First-principles data

1. LaAgO2 (R-3m): GGA-PBEsol (remark: doubtful) me* 0.68 m0
2. Sr2HfSnO6 (I4/m): RPBE me* 0.40 m0
3. RbAgO (I4/mmm), at the lattice parameters of CsAgO: LDA me* 0.53 m0
4. Cs2CdZnO3 (Pc), (100) plane strained biaxially by +3%: GGA-PBEsol me* 0.18 m0
5. Y2InGaO6 (R3), pressurized to 16 GPa: WC me* 0.36 m0
6. InGa5P3As3 (P3m1), pressurized to 1.5 GPa: r²SCAN me* 0.12 m0
7. SrPbTi2O6 (Fm-3m): RPBE me* 0.65 m0
8. wurtzite InP (P63mc): GGA-PBE me* 0.04 m0; vs experimental value: InP (P63mc): electron mass = 0.078 m_e (nanostructure, along c, magneto-photoluminescence up to 29 T)
9. InBN2 (P3m1): GGA-PBEsol me* 0.16 m0
10. Sn2Ge2SSe3 (Pm): rev-vdW-DF2 (remark: doubtful: the k-points may have missed a band edge, or a crossing of bands) me* 0.24 m0
11. WMoS2Se2 (P3m1): GFN1-xTB (tight binding) me* 0.97 m0
12. MgCd2ZnSe4 (I-4), (001) plane strained biaxially by +1.2%: WC me* 0.10 m0
13. Sc2SeTe2, 2D form, uniaxial ΔL/L0 = +1% along the in-plane direction orthogonal to a shortest lattice vector: GGA-PBE (remark: doubtful) me* 0.56 m0
14. Na2GeO3 (Cmc2_1), (001) plane strained biaxially by +1.5%: WC me* 0.42 m0
15. PbZnS2 (P3m1): LDA me* 0.36 m0
16. KScTi2O6 (I-42m), at 3 GPa: GGA-PBEsol me* 1.24 m0